We ran DFT-r2SCAN on orthorhombic Ag$_5$CuSn$_2$ [Pmm2] (-3% uniaxial strain along [100]) and found that its density of states within about 0.2 eV of the Fermi energy is 0.265 states/eV per atom, its elastic strain energy is 3.990 meV atom⁻¹ and its uniaxial stress (+ tensile, − compressive) is -2.287 GPa.
When cubic Eu$_4$PdSn [F-43m] is calculated with PBE+U, the largest single-site spin moment (m$_{max}$) is 6.840 Bohr magnetons.
When tetragonal K$_3$Cl$_2$Br [I4/mmm] is calculated with DFT-PBEsol, the G$_H$ is 9.27 GPa, the VRH Young's modulus is 23.58 GPa, the elastic stiffness c11 is 28.80 GPa, the elastic stiffness c12 is 17.00 GPa and the elastic stiffness c13 is 5.59 GPa.
We ran DFT-PBE on monoclinic Y$_2$InBN$_4$ [Cm] and found that its mean distance d$_{avg}$ of the 4 nearest atoms from the In site is 2.206 angstrom.
We ran DFT-PBEsol on trigonal Hg$_2$SSe [P3m1] (+2.4% biaxial strain in the (0001) plane, other dimensions held) and found that its average distance from each atom to its closest neighbor is 2.620 angstrom, its shortest Hg–neighbor distance in the first coordination shell is 2.590 angstrom and its maximum first-shell Hg–neighbour separation r$_{max}$ is 2.707 angstrom.
We ran DFT-PBEsol on trigonal VZrTiN$_3$ [P3m1] (+3% shear strain between [11-20] and [0001]) and found that its density of states within about 0.2 eV of the Fermi energy is 0.503 states/eV per atom, its elastic strain energy is 5.823 meV atom⁻¹ and its shear stress σ$_s$ is 6.357 GPa.
We ran HSE03 on tetragonal Rb$_5$Cl$_4$I [P4/mmm] and found that its computed band gap is 4.7 eV.
We ran DFT-PBEsol on GeSi5C5Sn [P3m1] and found that its density of states within about 0.4 eV of the Fermi energy is 0.156 states/eV per atom.
When a freestanding sheet of VSSe is calculated with DFT-HSE06, the largest single-site spin moment (m$_{max}$) is 1.154 Bohr magnetons.
We ran LDA (VWN) on AgTlI2 [I4/mcm] (+1% biaxial strain in the (001) plane, other dimensions held) and found that its computed band gap is 1.2 eV.
When trigonal Cd$_2$SeTe [P3m1] is calculated with DFT-PBE, the volume is 33 Å3/atom.
In experiments on V3Si (Pm-3n) at ambient pressure, the band gap is 0 eV (a metal, no gap). When A15 V3Si [Pm-3n] (at 12 GPa) is calculated with DFT (LDA), the computed band gap is 0.0 eV.
We ran SevenNet-0 (machine-learned potential) on Zn2GeSiN4 [Pc] (+0.75% biaxial strain in the (001) plane) and found that its elastic strain energy is 1.242 meV atom⁻¹ and its average in-plane stress (σ$_{xx}$ + σ$_{yy}$)/2 (tensile > 0) is 2.370 GPa.
When tetragonal Cu$_2$CoMnO$_4$ [I-4m2] is calculated with PW91, the formation energy is -0.9 eV per atom.
Experiment gives TaPbSe2 (P-6m2) at ambient pressure a volume of 23.96 Å³/atom (diffraction). When hexagonal TaPbSe$_2$ [P-6m2] (at 4 GPa) is calculated with PET-MAD-S 1.6 (machine-learned potential), the volume is 23 Å3/atom.
In experiments on GaAs (cubic, F-43m), the density is 5.31 g/cm³ (298 K). We ran DFT-PBE on rocksalt gallium arsenide [Fm-3m] and found that its crystal density is 6.104 g/cm³, its average distance from each atom to its closest neighbor is 2.700 angstrom, its unit cell dimension a is 5.399 angstrom and its minimum nearest-neighbour distance for Ga is 2.700 angstrom.